DFT results

## Sr₂SnSe₄ [Ama2, #40]
HSE06 results
theoretical smallest valence-to-conduction band separation at the same k-point: 2.90 eV

## K₃TlF₄ [I4/mmm, #139]
r2SCAN, averaged at 300 K results
mean hole effective mass mh*: 0.80 m_e

## LiPb2Br5 [C2/c]
DD-r2SCANH with spin-orbit coupling results
theoretical energy gap: 3.71 eV

## CaHf₃S₆ [C2/m, #12]
PBEsol results
E_form: -1.76 eV atom⁻¹

## CaSn₂S₃ [P3̄m1, #164]
r2SCAN results
clamped-ion dielectric permittivity ε(∞): 10.49
frequency of the lowest Γ-point optical mode: 12 cm⁻¹
highest zone-centre phonon wavenumber with the longitudinal-optical (LO) correction: 301 cm⁻¹

## Zn₄P₂Se [I4̄m2, #119]
HSE06 results
theoretical smallest valence-to-conduction band separation at the same k-point: 1.21 eV

## TlGeCl₃ [R3̄, #148]
PBE results
E_form: -0.96 eV atom⁻¹

## Na(H₂S)(SeH) [C2/m, #12]
r2SCAN+rVV10 results
m*_DOS,e: 0.43 m_e
effective electron mass mn* in the direction of lowest mass: 0.39 m_e
heaviest principal electron mass: 0.49 m_e
energy separation to the next conduction band at the CBM: 1.04 eV
hole DOS mass: 13.85 m_e
minimum eigenvalue of the hole effective-mass tensor: 4.22 m_e

## elpasolite Rb₂NaBiF₆
HSE06 results
cell volume per atom: 18.7 Å^3/atom
measured: volume 18.24 Å³/atom (diffraction)

## DyOsB2 [Pnma]
r2SCAN, at 300 K with vibrations results
equilibrium volume at 300 K (r2SCAN + phonons): 12.49 Å^3/atom

## ZrSb [P6₃/mmc, #194]
r2SCAN+rVV10 results
total magnetic moment per atom: 0.00 μB/atom

## CaPd₂I₆ [C2/m, #12]
r2SCAN+rVV10 results
mass per unit volume: 5.28 g/cm^3
energy relative to competing phases: 136 meV per atom
energy of cohesion: 2.84 eV atom⁻¹

## LiMgN [F-43m]
HSE06 results
total magnetic moment per atom: 0.00 μB/atom

## TaNb₄Sb₂Te₂ [C2/m, #12]
PBEsol, Reuss's bound at 300 K results
bulk modulus in the Reuss approximation at 300 K calculated with the PBEsol functional: 101.5 GPa

## Fe₃AuN [Pm3̄m, #221]
PBEsol results
minimum eigenvalue of the electron-phonon resistivity tensor ρe-ph at 300 K: 32.95 μΩ·cm
average transport spin polarization P (phonon scattering only): 52 %
unsigned mean current spin polarisation with phonon scattering alone: 52 %
maximum spin polarization of the phonon-limited current over all directions: 52 %

## Mg₄Sb₂O₉ [P3̄c1, #165]
r2SCAN results
E_form: -2.38 eV atom⁻¹

## Ba2Pd2Ge [Fdd2]
r2SCAN results
volume-normalized absorption cross-section of a small spherical particle in water, averaged over λ = 400–700 nm: 20.8 μm² per μm³

## BiSF [Pnma, #62]
r2SCAN+rVV10 results
total magnetic moment per atom: 0.00 μB/atom

## CdSn₅P₄ [I4/m, #87], wavelength: 532, thickness: 10
PBEsol results
lowest plasma energy ħω_p over all polarisations: 5.06 eV
optical reflectivity at a wavelength of 532 nm: 75 %
plasmonic figure of merit −ε′/ε″ at 532 nm: 0.81
CIELAB lightness: 89
a*: -1
color coordinate b*: -1

## BaTl₂Se [P4/mmm, #123]
r2SCAN+rVV10, from the optical spectrum results
Drude plasma energy ħω_p: 4.44 eV

## KLa₃O₂N₂ [Cm, #8]
r2SCAN+rVV10 results
total magnetic moment per atom: 0.00 μB/atom

## LuZnAlH [P4/nmm]
r2SCAN results
mass per unit volume: 7.79 g/cm^3
energy of cohesion: 3.44 eV atom⁻¹
D(EF): 0.213 per eV per atom

## sodium thioantimonate (Na₃SbS₄) [I4̄3m, #217]
r2SCAN+rVV10 results
remark: without LO-TO splitting
highest Γ-point phonon frequency: 379 cm⁻¹

## RbKCu₄Si₂ [R3̄m, #166]
r2SCAN results
mass per unit volume: 4.06 g/cm^3
energy relative to competing phases: 14 meV per atom
energy of cohesion: 3.39 eV atom⁻¹
D(EF): 0.42 per eV per atom

## CuInGa₃ [I4mm, #107]
r2SCAN results
total magnetic moment per atom: 0.00 μB/atom

## Y2Zn2In [P4/mbm], wavelength: 300, thickness: 10
PBE results
lowest plasma energy ħω_p over all polarisations: 3.19 eV
optical reflectivity at a wavelength of 300 nm: 46 %
plasmonic figure of merit −ε′/ε″ at 300 nm: 0.23
CIELAB lightness: 77
a*: 1
color coordinate b*: 2

## zirconium silicon telluride (ZrSiTe) [P4/nmm, #129]
phonons alone in r2SCAN, at 300 K results
300 K mean free path of conduction electrons: 15.0 nm

## Ge2SiC3 [Cmc21], gap: HSE06, wavelength: 589, thickness: 500
r2SCAN with independent particles and HSE06's gap results
ε∞ (IPA): 6.86

## Li₃UO₄ [C2/m, #12]
r2SCAN+U results
mass per unit volume: 6.06 g/cm^3
energy relative to competing phases: 57 meV per atom

## α-stannous oxide
vdW-DF-cx results
cell volume per atom: 17.2 Å^3/atom
measured: volume 17.48 Å³/atom (diffraction)

## PdCuBe2 [Fm-3m]
isotropic Eliashberg theory in PBEsol results
Tc (isotropic Migdal–Eliashberg): 0.9 K

## KZn(BH4)3 [R3]
r2SCAN+rVV10 results
cell volume per atom: 10.8 Å^3/atom
measured: volume 10.85 Å³/atom (100 K, diffraction)